| formula | space group | functional | atomic volume [Å³/atom] | experimental value |
|---|---|---|---|---|
| monoclinic PaCs2F7 | C2/c, monoclinic | r²SCAN | 18 | volume = 18.07 Å³/atom (100 K, diffraction) |
| tetragonal GaNb4B | P4/mcc, tetragonal | r²SCAN | 15 | - |
| cubic Ga16Ir7Ti6 | Fm-3m, cubic | r²SCAN | 15 | - |
| monoclinic double perovskite MoCaSr2O6 | - | r²SCAN | 14 | volume = 13.79 Å³/atom (diffraction) |
| Ba2P7Br | P21/m | r2SCAN+rVV10 | 26 | - |
| telluronevskite (Bi3TeSe2) | P-3m1, trigonal | HSE | 33 | - |
| chalcopyrite zinc germanium arsenide | - | r²SCAN | 23 | volume = 22.40 Å³/atom (diffraction) |
| orthorhombic BiLi3O4 | Pmn21, orthorhombic | r²SCAN | 12 | - |
| Hf3Tc2In | P4/mmm | r²SCAN | 19 | - |
| ThCr2Si2-type Pd2BaAs2 | - | r²SCAN | 21 | - |
| trigonal Al2WV3C2 | P3m1, trigonal | r2SCAN+rVV10 | 12 | - |
| pyrochlore bismuth ruthenate | - | GGA-PBEsol | 12 | - |
| cubic Pd4RbSb12 | Im-3, cubic | r²SCAN | 26 | - |
| trigonal MnZn3S4 | P3m1, trigonal | r2SCAN+U | 20 | - |
| hexagonal NbNaS2 | P63/mmc, hexagonal | r2SCAN+rVV10 | 18 | volume = 17.81 Å³/atom (diffraction) |
| rhombohedral Cd2Pd15La2 | R-3m, rhombohedral | r²SCAN | 18 | - |
| orthorhombic sodium germanate | P212121, orthorhombic | HSE | 14 | Na2GeO3 (Cmc21): volume = 13.83 Å³/atom (diffraction) |
| orthorhombic PdLa2Se3 | Pnma, orthorhombic | r2SCAN+rVV10 | 25 | - |
| orthorhombic RuNiCaB2 | Fdd2, orthorhombic | r²SCAN | 13 | - |
| rhombohedral LaCa2N2 | R-3m, rhombohedral | GGA-PBEsol | 22 | - |
| tetragonal VNb8 | I4/mmm, tetragonal | r²SCAN | 18 | - |
| rhombohedral ZnMgTeSe | R3m, rhombohedral | r2SCAN+rVV10 | 27 | - |
| orthorhombic Zn5Hf3 | Cmmm, orthorhombic | r2SCAN+rVV10 | 17 | - |
| monoclinic MgBi4O9 | P2/c, monoclinic | r²SCAN | 14 | - |
| tetragonal AlCa2O3Br | P4/nmm, tetragonal | r²SCAN | 15 | - |
| orthorhombic Al2GaN3 | Cmc21, orthorhombic | HSE | 11 | - |
| orthorhombic Tl3AsSe4 | Pnma, orthorhombic | r²SCAN | 31 | - |
| orthorhombic FeMnSiO4 | Pnma, orthorhombic | r2SCAN+U | 11 | - |
| BaNdAlO4 | I4mm | r²SCAN | 13 | - |
| triclinic Ni5Se4O12Br2 | P-1, triclinic | r2SCAN+U | 15 | volume = 14.56 Å³/atom (293 K, diffraction) |
| filled beta-Mn-type Re2Mo3C | - | r²SCAN | 14 | - |
| hexagonal Cr6ZrSi6 | P6/mmm, hexagonal | r²SCAN | 13 | - |